Calculated properties

crystal	space group	method	result	experiment
wurtzite-derived Mg2PN3	-	PBEsol	mean atomic volume 10.8 Å³ per atom	volume 10.87 Å³/atom (diffraction)
monoclinic SnCa2GeTe4	#10	B3LYP	calculated bandgap 2.07 eV	-